Calculated properties

At the r2SCAN+rVV10 level, EuMg₂Sb₂ (P-3m1, no. 164) shows a theoretical smallest valence-to-conduction band separation at the same k-point of 0.25 eV.
According to r2SCAN+U, CuNiF₅ (C2/c, no. 15) has an average volume per atom of 12.1 Å³/atom.
According to DFT (r2SCAN), Gd₅Sn₃ (P6₃/mcm, no. 193) has a theoretical E_gap of 0.00 eV.
At the DD-r2SCANH with spin-orbit coupling level, KTlAg₂S₂ (Pm, no. 6) shows a bandgap difference (lowest direct − fundamental, DD-r2SCANH) of 0.29 eV.
At the DFT (r2SCAN) level, Rb₃SBr (R3c, no. 161) shows a density of 2.65 g/cc, an energy above the lowest-energy combination of other phases of 73 meV/atom and an E_coh per atom of 2.76 eV/atom.
According to r2SCAN+rVV10, Cs3SbS4 (Pnma) has a magnetization M of 0.00 μB per atom.
At the DFT (r2SCAN) level, BiUO4 (C2/c) shows an E_form of -2.61 eV/atom.
At the hybrid DFT (HSE06) level, Ba₂(OH)₄·3H₂O (Pm, no. 6) shows a theoretical smallest valence-to-conduction band separation at the same k-point of 5.55 eV.
At the r2SCAN+rVV10 level, NaInCl₂F₂ (P2/c, no. 13) shows a bulk modulus B0 of 36 GPa.
According to hybrid DFT (HSE06), AgI-IV has a theoretical E_gap of 2.38 eV. Experimentally, AgI (P63mc) has a band gap of 2.8 eV.
According to DFT (r2SCAN), FeAl₂O₄ (I4₁/amd, no. 141) has a density of 4.29 g/cc, an energy above the lowest-energy combination of other phases of 52 meV/atom and an E_coh per atom of 6.04 eV/atom. When FeAl2O4 (hercynite spinel, Fd-3m) is measured, the density is 4.258 g/cm³.
At the hybrid DFT (HSE06) level, LiNbO₃ (Ima2, no. 46) shows a theoretical E_gap of 3.48 eV. Experimentally, LiNbO3 (R3c) has an optical gap of 3.72 eV (single crystal, undoped).